With DFT (r2SCAN), we obtain for Cd3Zn5S8 (P3m1, #156) (+3% [1-100] uniaxial strain, lateral dimensions fixed) a mean nearest-neighbour (NN) spacing of 2.403 Å, a smallest first-neighbour distance of zinc of 2.341 Å and a d_max from Zn to its first coordination shell of 2.426 Å. Calculations on InGaO3 (R3c) with DFT (r2SCAN) yield an average volume per atom of 11 Å^3/atom. Measurements on InGaO3 (P63/mmc) find a volume of 11.42 Å³/atom (diffraction). With PET-OMat-S (machine-learned potential), we obtain for IrPdNiSi6 (Imm2, #44) a wavenumber of the lowest-lying optical phonon at the Brillouin zone centre (negative if imaginary) of 80.57 cm-1. With PET-OMAD-S (machine-learned potential), we obtain for TlGaSeTe (Fmmm) an average volume per atom of 28 Å^3/atom. With vdW-DF-cx, we obtain for Al4N3P (Amm2, #38) an average volume per atom of 13 Å^3/atom. Calculations on Mg2CdZnO4 (C2/m, #12) with DFT-PBEsol yield a density of 5.787 g/cc, a mean nearest-neighbour (NN) spacing of 2.107 Å, an a-axis lattice constant of 5.349 Å, a b of 9.260 Å, a c of 10.24 Å and a lattice parameter β (conventional cell) of 99.74 °. With PET-MAD-S 1.6 (machine-learned potential), we obtain for WV3P4 (P-3m1) (remark: without LO-TO splitting) a highest-frequency Γ mode without LO–TO splitting of 455 cm-1. With MS2, we obtain for antiperovskite Sc3InN (Pm-3m, #221) (+1% (001) biaxial strain, out-of-plane dimension fixed) a mean density of states in a window of roughly ±0.2 eV centred on E_F of 0.504 states/eV per atom. Calculations on CdCr2P2O10 (Fddd, #70) with PBE+U yield an a-axis lattice constant of 7.212 Å, a b of 11.50 Å and a c of 16.09 Å. Calculations on KLiTe2 (P63/mmc, #194) (external pressure of 1.5 GPa) with hybrid DFT (HSE06) yield a calculated minimum direct energy gap of 0.610 eV. With DFT-PBEsol, we obtain for In2NbSbO8 (Cm, #8) an average volume per atom of 14 Å^3/atom. Calculations on Ba2HfZrO6 (P4/mmm, #123) (external pressure of 1.5 GPa) with DFT-PBEsol yield a ΔV/V_0 of -0.866 %. Calculations on BaSrZr2O6 (P4/mmm, #123) (uniaxially strained by +1.6% along [100]) with DFT-PBE yield a calculated minimum direct energy gap of 3.498 eV. With DFT (LDA), we obtain for PbSn3O4 (Cm, #8) an enthalpy of formation of -1.4 eV atom⁻¹. Calculations on W2Mo2S3Te5 (Pm, #6) (uniaxially strained by +1.5% along [100]) with r²SCAN+D3(BJ) yield an average volume per atom of 23 Å^3/atom. With DFT (r2SCAN), we obtain for PdPt2Co3O6 (C2/m, #12) (remark: doubtful) a mean density of states in a window of roughly ±0.4 eV centred on E_F of 0.197 states/eV per atom. With EAM (force field), we obtain for hexagonal close-packed ruthenium metal a polycrystalline shear modulus in the Voigt-Reuss-Hill approximation of 192.4 GPa, a Young's modulus (Voigt–Reuss–Hill average) of 506.4 GPa, an elastic tensor component C11 of 680.3 GPa, an elastic tensor component C12 of 323.6 GPa, an elastic tensor component C13 of 333.6 GPa and an elastic tensor component C33 of 790.9 GPa. As measured, it has a shear modulus of 172 GPa, a Young's modulus of 432 GPa (hcp), a C11 of 563 GPa, a C12 of 187.8 GPa (hcp, single crystal, 298 K), a C13 of 168 GPa and a C33 of 624 GPa (hexagonal, single crystal, 298 K). Calculations on RuGe (Pm-3m, #221) (uniaxially strained by -1.2% along [001]) with PET-OMat-S (machine-learned potential) (remark: without LO-TO splitting) yield a highest-frequency Γ mode without LO–TO splitting of 162 cm-1. Calculations on MnNbS4 (Amm2, #38) (+1.6% equibiaxial strain in (100)) with rev-vdW-DF2 yield a total magnetic moment per atom of 0.0 Bohr magnetons per atom. With DFT-PBE, we obtain for orthorhombic lead hafnium oxide (Pbam, #55) (uniaxially strained by -0.5% along [010]) an a-axis lattice constant of 5.909 Å, a b of 11.72 Å, a c of 8.250 Å, a density of 10.09 g/cc, a mean nearest-neighbour (NN) spacing of 2.164 Å and a smallest first-neighbour distance of hafnium of 2.045 Å. In experiments on PbHfO3 (Pbam), a = 5.84, b = 11.706, c = 8.175 Å (powder neutron diffraction, on the paper's own axes). With MACE-MPA-0 (machine-learned potential), we obtain for HfTa4C5 (Immm) (+1% uniaxial strain along [001]) an average volume per atom of 11 Å^3/atom. Calculations on antiperovskite Ti3TlC with DFT-PBE yield an enthalpy of formation of -0.5 eV atom⁻¹. With SCAN, we obtain for CoFe (Cmmm) a mean density of states in a window of roughly ±0.2 eV centred on E_F of 0.485 states/eV per atom, a Fermi velocity averaged over the Fermi surface of 5.726 10⁵ m/s, a spin polarization near E_F of -43.57 % and a highest spin moment of any atom of 2.781 Bohr magnetons. In experiments on Fe0.5Co0.5 (B2, Pm-3m), the ordered moment is 3 μB (for Fe, ordered alloy, approximate value, polarised neutron diffraction). Calculations on Os2MgZn4Ga (R-3m, #166) with DFT-PBE yield an a-axis lattice constant of 4.357 Å, a c of 21.45 Å, a density of 10.40 g/cc and a mean nearest-neighbour (NN) spacing of 2.651 Å.